Crystal & Symmetry & Method & Volume [Å³/atom] & lab value \\
\hline
TaV$_2$Se$_4$S$_2$ & P3m1, #156 & r2SCAN+rVV10 & 20.8 & - \\
KNaAl2Si2 & P4mm & r²SCAN & 23.3 & - \\
La$_6$Au$_2$O & P2$_1$/c, #14 & r²SCAN & 29.6 & - \\
CsRb$_2$AlSb$_2$ & Ibam, #72 & r2SCAN+rVV10 & 41.9 & - \\
K$_2$Tl$_2$Te$_2$S & C2/m, #12 & r2SCAN+rVV10 & 35.9 & - \\
C$_{24}$H$_{14}$O & P2$_1$, #4 & r2SCAN+rVV10 & 9.1 & - \\
MoCr$_{22}$C$_6$ & Fm$\bar{3}$m, #225 & r²SCAN & 10.6 & - \\
CaCoRhB$_2$ & I$\bar{4}$m2, #119 & r²SCAN & 13.6 & - \\
VRhPdZn & P4mm, #99 & r²SCAN & 13.8 & - \\
C15H17N3O & P-1 & r2SCAN+rVV10 & 8.6 & - \\
Na$_2$(SH)I & P2$_1$/m, #11 & r²SCAN & 23.5 & - \\
Cd2P6O17 & P21/c & r²SCAN & 14.2 & volume = 14.00 Å³/atom (diffraction) \\
K$_2$GaI$_5$ & I4mm, #107 & r2SCAN+rVV10 & 43.0 & - \\
Fe$_2$IrPt$_6$ & Fmmm, #69 & r²SCAN & 14.6 & - \\
C$_8$H$_6$CaO$_5$ & P2$_1$/c, #14 & r2SCAN+rVV10 & 10.7 & - \\
La2MgCoBi & P4/mmm & r2SCAN+rVV10 & 26.6 & - \\
C$_{10}$H$_{16}$BrCuN$_4$Se$_2$ & C2/c, #15 & r2SCAN+rVV10 & 10.8 & - \\
Sc$_4$Ir$_2$PdZn & R$\bar{3}$m, #166 & r²SCAN & 17.2 & - \\
La$_3$GaI$_3$ & I4$_1$32, #214 & r2SCAN+rVV10 & 36.7 & volume = 36.29 Å³/atom (293 K, diffraction) \\
Ba$_3$SnS$_4$ & Pmm2, #25 & r2SCAN+rVV10 & 30.8 & - \\
NaCu$_2$O$_2$ & Pnma, #62 & r2SCAN+U & 11.8 & - \\
CoIr$_3$ & Cmmm, #65 & r²SCAN & 13.6 & - \\
Sr2Ca2Ag15 & R-3m & r²SCAN & 21.1 & - \\
Hf$_3$Ni$_4$Ge$_2$Si$_2$ & Immm, #71 & r²SCAN & 14.2 & - \\
CoRu3Ir12 & P4/mmm & r²SCAN & 13.9 & - \\
ZnPuO$_4$ & Pnc2, #30 & r²SCAN & 12.7 & - \\
LaAuSi$_2$ & Cmcm, #63 & r²SCAN & 20.4 & - \\
MgAg & Pnma, #62 & r²SCAN & 18.2 & MgAg (Pm-3m): volume = 18.00 Å³/atom (diffraction) \\
Eu$_2$W$_3$O$_{12}$ & C2/c, #15 & r²SCAN & 14.0 & volume = 13.89 Å³/atom (diffraction) \\
Y3Co4Ge4 & Immm & r²SCAN & 17.1 & - \\
BaLa7Mn8O24 & Pm-3m & r2SCAN+U & 11.9 & - \\
Y$_8$RhPt$_5$ & I$\bar{4}$, #82 & r²SCAN & 23.5 & - \\